With DFT (r2SCAN), we obtain for ZnInGaS4 (space group I-4) an atomic volume of 22 Å^3/atom. With DFT (r2SCAN), we obtain for MgCd2Zn2S5 (space group Imm2) (+0.5% biaxial strain in the (001) plane) an atomic volume of 22 Å^3/atom. With DFT (LDA), we obtain for PdSbAs (space group Pmn2_1) an atomic volume of 20 Å^3/atom. Calculations on RuSF (space group P3m1) with r2SCAN+rVV10 yield an atomic volume of 15 Å^3/atom. With AM05, we obtain for Al2PN (space group P4/mmm) an atomic volume of 12 Å^3/atom. Calculations on Hf3TaC (space group Pm-3m) with DFT (PBEsol) yield an atomic volume of 18 Å^3/atom. With HISS, we obtain for Sn7Se5Te2 (space group R-3m) an atomic volume of 28 Å^3/atom. Calculations on CsAuCdTe2 (space group Cmme) with DFT (PBEsol) yield an atomic volume of 35 Å^3/atom. With r2SCAN+rVV10, we obtain for Pt2Pd (space group I4/mmm) an atomic volume of 15 Å^3/atom. With HISS, we obtain for MnPdPt2O6 (space group Cmmm) (remark: not the ground state) an atomic volume of 11 Å^3/atom. With DFT (LDA), we obtain for CsCu3SSe (space group P3m1) an atomic volume of 26 Å^3/atom. Calculations on Ru2CuAl3 (space group Cmmm) (at 2.5 GPa) with DFT (PBEsol) yield an atomic volume of 13 Å^3/atom. Calculations on NbWGeC3 (space group P3m1) with DFT (PBEsol) yield an atomic volume of 13 Å^3/atom. Calculations on monoclinic InSe with optB88-vdW yield an atomic volume of 28 Å^3/atom. With PET-OMat-S+D3(BJ) (machine-learned potential), we obtain for baddeleyite-type NbNO (space group P21/c) (+1.5% biaxial strain in the (010) plane) an atomic volume of 11 Å^3/atom. In experiments on unstrained NbNO (P21/c), the volume is 10.65 Å³/atom (diffraction). With DFT (r2SCAN), we obtain for Hg2ZnSSe2 (space group Imm2) an atomic volume of 26 Å^3/atom. Calculations on Ba2FeInO6 (space group Fm-3m) with DFT (r2SCAN) (remark: not the ground state) yield an atomic volume of 13 Å^3/atom. With DFT (r2SCAN), we obtain for Cd4HgS4Te (space group Imm2) (-2% biaxial strain in the (001) plane) an atomic volume of 27 Å^3/atom. Calculations on LiScPt (space group P21/m) with DFT (r2SCAN) yield an atomic volume of 17 Å^3/atom. Calculations on Ta2W2MoN5 (space group P3m1) (+0.8% uniaxial strain along [0001]) with DFT (LDA) yield an atomic volume of 10 Å^3/atom. With DFT (r2SCAN), we obtain for Ti3Mo2Pt (space group P4/mmm) an atomic volume of 16 Å^3/atom. Calculations on ScTiNbAu (space group P4mm) with DFT (r2SCAN) yield an atomic volume of 18 Å^3/atom. Calculations on Sn3S2I2 (space group C2/m) with PET-MAD-S 1.6 (machine-learned potential) yield an atomic volume of 34 Å^3/atom. With r2SCAN+SOC, we obtain for RuIr3 (space group Cmmm) an atomic volume of 14 Å^3/atom. Calculations on Ta2Mo (space group P4/mmm) with SCAN yield an atomic volume of 17 Å^3/atom. With r2SCAN+D3(BJ)+SOC, we obtain for VWGe2Si2 (space group C2/m) an atomic volume of 14 Å^3/atom. Calculations on cubic double perovskite Sr2AlNbO6 (+1% biaxial strain in the (001) plane) with hybrid DFT (HSE06) yield an atomic volume of 12 Å^3/atom. With DFT (PBEsol), we obtain for Ta2VNi (space group P4/mmm) an atomic volume of 15 Å^3/atom. Calculations on In2Bi2Te5 (space group P-3m1) with r2SCAN+D4 yield an atomic volume of 33 Å^3/atom. With PET-OMAD-S (machine-learned potential), we obtain for BaCaZn (space group P4/nmm) an atomic volume of 34 Å^3/atom. With optPBE-vdW, we obtain for Ca4TeSeF4 (space group Cmmm) (+3% biaxial strain in the (001) plane) an atomic volume of 20 Å^3/atom. With GFN1-xTB (tight binding), we obtain for SnSiGe2 (space group Pmm2) an atomic volume of 26 Å^3/atom.